Compound	Symmetry	System	Theory	Remark	Result	measured
Au$_2$BiCs$_4$P	Amm2, No. 38	-	TM	-	hole mass (harmonic mean over directions) 1.013 m_e	-
ZrGaCd2	I4/mmm	-	MS1	-	density of states within about 0.2 eV of the Fermi level 0.765 states/eV per atom; mean Fermi velocity 4.657 10⁵ m/s	-
auricupride (AuCu$_3$)	-	-	r2SCAN	doubtful	mean Fermi velocity 8.810 10⁵ m/s	-
C$_{18}$H$_{10}$Br$_2$N$_2$O$_4$	P2$_1$/c, No. 14	-	rVV10	doubtful: the cell's symmetry or starting geometry may have kept it from a lower structure; without LO-TO splitting	highest zone-center phonon 3135 cm-1	-
MnO$_8$PbSb$_2$	Cmmm, No. 65	-	r2SCAN	-	density of states within about 0.4 eV of the Fermi level 0.142 states/eV per atom; spin polarisation near the Fermi level 13.19 %; shear modulus (Hill average) 65.44 GPa; Young's modulus (Hill average) 170.9 GPa; largest spin moment on one atom 3.406 μB; Poisson's ratio (Hill average) 0.306	-
La$_2$Pt$_5$Si$_2$	P4/mmm, No. 123	-	HSE06	-	formation energy -1.17 eV/atom	-
HfP$_4$Zr$_3$	P$\bar{6}$m2, No. 187	-	optB88-vdW	doubtful: it includes the strain energy of another functional's geometry	formation energy -1.43 eV/atom	-
hexagonal dipalladium silicide	-	under uniaxial strain of +0.75% in the [11$\bar{2}$0] direction	LAK	-	density of states within about 0.2 eV of the Fermi level 0.200 states/eV per atom	-
C$_2$H$_6$Cl$_5$SeTa	Cmc2$_1$, No. 36	(001) plane strained biaxially by -2%	rVV10	-	hole mass (harmonic mean over directions) 3.060 m_e; energy relative to the unstrained cell 1.121 meV/atom; mean in-plane stress, positive in tension -0.566 GPa	-
Mo$_2$S$_8$Zr	P$\bar{3}$m1, No. 164	-	PET-OMAD-S+D3(BJ) (machine-learned potential)	without LO-TO splitting	highest zone-center phonon 529 cm-1	-
Co$_2$RhSc$_3$	I4/mmm, No. 139	ordered I4/mmm structure with 67% unlike-atom pairs	PET-OMat-S (machine-learned potential)	-	shear modulus (Hill average) 54.52 GPa; Young's modulus (Hill average) 142.4 GPa; highest zone-centre vibration of the computed cell 294.3 cm⁻¹; energy relative to the P4/mmm order 7.500 meV/atom; Poisson's ratio (Hill average) 0.306; longitudinal speed of sound in a polycrystal 5.603 km/s	-
La4PtO8	Cmmm	at 3 GPa	HSE06+BSE	doubtful	binding energy of the lowest direct exciton 1.188 eV	-
O$_6$RuScSr$_2$	P4/mmm, No. 123	-	SevenNet-0 (machine-learned potential)	without LO-TO splitting	highest zone-center phonon 692 cm-1	-
tetragonal NbHfPb2O6	P4/mmm	-	HSE12s+SOC	-	calculated band gap 0.00 eV	-
CuHgInTe3	Cm	-	HSE06	-	calculated band gap 0.53 eV	-
Nb3Au2	I4/mmm	+0.5% biaxial strain in the (001) plane	r2SCAN	-	volume 17.8 Å³/atom	unstrained Nb3Au2 (I4/mmm): volume = 17.34 Å³/atom (diffraction)
Ba2Ag3Se2Te2	I4/mmm	-	WC	-	density of states within about 0.2 eV of the Fermi level 0.138 states/eV per atom	-
MgCu2SiSSe3	P1	P1 order with 50% unlike pairs	SevenNet-l3i5 (machine-learned potential)	-	bulk modulus 63 GPa	-
C$_4$Ge$_3$Si	P$\bar{6}$m2, No. 187	[11$\bar{2}$0] axis strained by +2%, remaining dimensions unchanged	GW (G0W0@r2SCAN)	-	calculated smallest direct gap 2.066 eV	-
C$_{10}$H$_6$Cl$_2$N$_2$S$_2$	P$\bar{1}$, No. 2	-	r2SCAN+D3(BJ)	-	electron effective mass 0.93 m_e	-
GeSn	F$\bar{4}$3m, No. 216	-	AM05	without LO-TO splitting	highest zone-center phonon 228 cm-1	-
CClP	I4mm	at 1.5 GPa	LDA	-	calculated band gap 2.59 eV	-
C$_{14}$H$_9$I	Pnma, No. 62	pressure: 3 GPa	DD-RSH-CAM	-	calculated smallest direct gap 3.825 eV	-
CaAlBr6	Fm-3m	-	r2SCAN	-	calculated band gap 0.00 eV	-